VRuCoGa (space group No. 216) | r2SCAN | ΔE_f -0.39 eV per atom
SbAl7As8 (space group Pmm2) | HSE06 (remark: doubtful: it includes the strain energy of another functional's geometry) | ΔE_f -0.45 eV per atom
MnAuPd (space group No. 107) | PET-OMat-S (machine-learned potential) (remark: not the ground state) | ΔE_f -0.21 eV per atom
LaNiO4 (space group No. 2) | optB88-vdW (remark: doubtful: it includes the strain energy of another functional's geometry) | ΔE_f -1.98 eV per atom
β-InSe (space group P63/mmc), started as P63/mmc | PBEsol+D3(BJ) | ΔE_f -0.47 eV per atom [observed: InSe (R3m): formation enthalpy -118 kJ/mol, or -0.611 eV per atom (at 298 K)]
NaSbS2 (space group No. 12) | WC | ΔE_f -0.69 eV per atom
MoSeTe (space group P-1) | rev-vdW-DF2 | ΔE_f -0.45 eV per atom
ordered TiPtS3Te0.5Se0.5 (space group No. 1) | HSE06+D3(BJ) (remark: doubtful: it includes the strain energy of another functional's geometry) | ΔE_f -0.94 eV per atom
GdNiBi2 (space group P4/nmm) | r2SCAN | ΔE_f -0.50 eV per atom
ordered Zr0.5Ti0.5AsSe (space group No. 15) | vdW-DF-cx (remark: doubtful: it includes the strain energy of another functional's geometry) | ΔE_f -1.09 eV per atom
cubic CsMnCl3 | PBEsol | ΔE_f -1.51 eV per atom [observed: CsMnCl3 (CsMnCl3-I, rhombohedral, R-3m): formation enthalpy -228.8 kcal/mol (298 K, solution calorimetry)]
MgNa2SnSe4 (space group No. 82) | PBEsol | ΔE_f -0.86 eV per atom